First-principles data

When CaTe (Fm-3m) at ambient pressure is measured, the volume is 31.93 Å³/atom (diffraction). When CaTe (space group Pm-3m) (at 1.5 GPa) is calculated with DFT-LDA, the atomic volume is 26.9 Å³ per atom.
When Y4P3Bi (space group Pm-3m) (at 0.5 GPa) is calculated with HSE06 hybrid DFT, the atomic volume is 24.7 Å³ per atom.
We ran r2SCAN meta-GGA on Ta4RuCo7 (space group P2/m) and found that its net magnetic moment μ is 0.92 Bohr magnetons per atom.
When NiCo5ZrGe6 (space group Cmm2) ((010) biaxial strain, ε = +1%) is calculated with r2SCAN meta-GGA, the net magnetic moment μ is 0.29 Bohr magnetons per atom.
When Sn3MoSe8 (space group P3m1) is calculated with MS2 (remark: doubtful: the average over energy may be far from the value at the Fermi level itself, and can even change the other way), the D(E) averaged from about 0.4 eV below to about 0.4 eV above EF is 0.266 states/eV per atom.
When LaIrAl (space group P-62m) is calculated with SevenNet-l3i5 (machine-learned potential), the modulus of rigidity (Hill average) is 18.32 GPa, the modulus of elasticity (Hill average) is 51.88 GPa, the elastic modulus C11 is 116.5 GPa, the elastic modulus C12 is 84.25 GPa, the elastic modulus C13 is 98.22 GPa and the elastic modulus C33 is 154.3 GPa.
We ran r2SCAN meta-GGA on Al4GaP4As (space group R3m) and found that its conduction-band effective mass is 0.33 m0.
We ran r²SCAN+D3(BJ) on GeAsSe (space group Pnna) (uniaxial [100] strain of +4.5%, laterally clamped) and found that its E_strain is 10.82 meV/atom and its uniaxial stress (tension positive) is 3.052 GPa.